Simulation summary

| Formula | Space group | Case | Theory | Remark | Result | experimental value |
|---|---|---|---|---|---|---|
| (0001)-oriented ilmenite-type magnesium metagermanate surface | - | 4.6 Å thick film | HSEsol | - | calculated direct band gap 4.929 eV | bulk MgGeO3 (Pbca): optical gap = 5.68 eV (polycrystal, 295 K, diffuse reflectance) |
| Ge₂AsP | - | Si substituting for As (Si_As) (site 3 of 3) in a sheet, Si doping level: 16.7% | HSE03 | - | calculated occupied-unoccupied gap 0.942 eV; M_tot per cell 1 Bohr magnetons; maximum local spin moment 0.229 Bohr magnetons | - |
| Ag₂InSn | P4/mmm | Al substituting for Sn (Al_Sn), Al doping level: 25% | WC | - | electronic density of states near the Fermi level (within about 0.4 eV) 0.349 states/eV per atom | - |
| LiMoC2 | R-3m | - | PET-OMat-S (machine-learned potential) | - | ΔHf 0.54 eV per atom | - |
| 2H-copper gallium oxide | - | neutral Cu vacancy defect (Vac_Cu), 32-atom simulation cell, with respect to the elemental phases | LDA | doubtful: it includes the strain energy of another functional's geometry | formation energy 1.35 eV | - |
| Zn3Cd2S4Te | Imm2 | - | AM05 | - | ΔHf -0.55 eV per atom | - |
| (101̄0)-oriented wurtzite SiGe surface | P6₃mc | H-capped slab of thickness 13.6 Å | HSE06@PBE | doubtful: the k-mesh, or the interpolation on it, may be too coarse | ionisation energy 4.64 eV | - |
| (111)-oriented silver surface | - | 9.4 Å thick film | PBE | doubtful: it includes the strain energy of another functional's geometry | surface energy γ 0.74 J/m^2 | Ag (Fm-3m): mean surface energy = 1.14 J/m² (crystal-vapor) |
| (100)-oriented RuPb₂ surface | P4₂/mnm | 10.1 Å thick film | PBEsol | - | electronic density of states near the Fermi level (within about 0.2 eV) 0.704 states/eV per atom | - |
| Nb₄TiN₅ | I4/mmm | - | r2SCAN | - | calculated bandgap 0.00 eV | - |
| ThCr2Si2-type BaPd₂As₂ | - | - | vdW-DF-cx | - | electronic density of states near the Fermi level (within about 0.2 eV) 0.430 states/eV per atom | - |
| (001)-oriented rutile vanadium dioxide surface | P4₂/mnm | 5.7 Å thick film | PBEsol | - | electronic density of states near the Fermi level (within about 0.2 eV) 0.511 states/eV per atom; spin polarization P close to the Fermi level 98.08 %; maximum local spin moment 1.132 Bohr magnetons | - |
| (112̄0)-oriented copper indium telluride surface | P3m1 | 8.8 Å thick film | PBE | - | CBM depth below vacuum 4.27 eV | - |
| willemite-II silicon nitride | - | C substituting for N (C_N), 1-in-16 replacement | PBE0@PBE | - | calculated occupied-unoccupied gap 2.974 eV; M_tot per cell 1 Bohr magnetons; maximum local spin moment 0.222 Bohr magnetons | - |
| Si₂CGe | R3m | neutral Ge on the Si site (Ge_Si) (next to 4 C), calculated in a cell of 32 atoms | PBEsol+D3 | - | electronic density of states near the Fermi level (within about 0.4 eV) 0.205 states/eV per atom | - |
| (010)-oriented Sb₄SeTe₅ surface | C2/m | 8.5 Å thick film | revPBE | - | calculated bandgap 0.87 eV | - |
| HfZrN2 | P-6m2 | (11-20) surface, 7.9 Å film | r2SCAN | - | electronic density of states near the Fermi level (within about 0.2 eV) 0.491 states/eV per atom | - |
| Fe₃Ge | - | (111)-oriented slab, around 8 angstroms thick, outermost iron swapped out for nickel | PBEsol | - | work function φ 4.85 eV | - |
| B2 NiAl | Pm-3m | (110) surface, 6.1 Å film | PBEsol | - | surface energy γ 1.81 J/m^2 | - |
| (110)-oriented B1 aluminum arsenide surface | - | 13.0 Å thick film | WC | - | D(EF) 0.271 states/eV per atom | - |
| Fe₂Co₃Ni₃ | P4mm | - | LAK | - | electronic density of states near the Fermi level (within about 0.4 eV) 0.575 states/eV per atom; spin polarization P close to the Fermi level -59.62 %; maximum local spin moment 3.056 Bohr magnetons | - |
| W | Im-3m | (111) surface, 7.4 Å film | PBE | - | work function φ 4.27 eV | work function = 4.35 eV (single crystal, (111) face) |
| (010)-oriented In₂GaAs₂Sb surface | Imm2 | 13.1 Å thick film | HSE03 | - | CBM depth below vacuum 3.95 eV | - |
| Al2NP | Pmc21 | - | MACE-MPA-0 (machine-learned potential) | - | volume per atom 14.9 Å³ per atom | - |
| Co₂HfSi₂ | I4/mmm | As substituting for Si (As_Si), 1-in-10 replacement | PW91 | doubtful: it includes the strain energy of another functional's geometry | substitution energy 0.92 eV | - |
| SnGeSi₃ | R3m | P substituting for Si (P_Si) (site 2 of 6), 1-in-18 replacement | rev-vdW-DF2 | doubtful | electronic density of states near the Fermi level (within about 0.4 eV) 0.138 states/eV per atom | - |
| (112̄0)-oriented CoCu₂ surface | P3̄m1 | 3.7 Å thick film | PBE | - | electronic density of states near the Fermi level (within about 0.2 eV) 0.822 states/eV per atom; spin polarization P close to the Fermi level -62.80 %; maximum local spin moment 1.884 Bohr magnetons | - |
| Zr₂Si₃Ge | C2 | - | PBE | - | min. internuclear distance 2.659 Å | - |
| anatase TiO2 | I41/amd | (110) surface, 6.7 Å film | r2SCAN+rVV10 | - | surface energy γ 1.68 J/m^2 | TiO2 (anatase, I41/amd): mean surface energy = 0.74 J/m² (anhydrous surface) |
| Mo2SeTe3 | P-6m2 | Sb substituting for Se, 1 in 6 | PET-OMat-S (machine-learned potential) | doubtful: it includes the strain energy of another functional's geometry | substitution energy 1.72 eV | - |
| bismuth telluride | R3̄m | - | PBE+D3(BJ) | doubtful: the gap is so narrow that the bands may be inverted | CBM effective mass 0.09 m_0 | electron mass = 0.58 m_e (tetradymite, density-of-states) |
| (110)-oriented C11b Cr₂Al surface | - | 6.2 Å thick film | PBEsol | doubtful | work function φ 4.95 eV | - |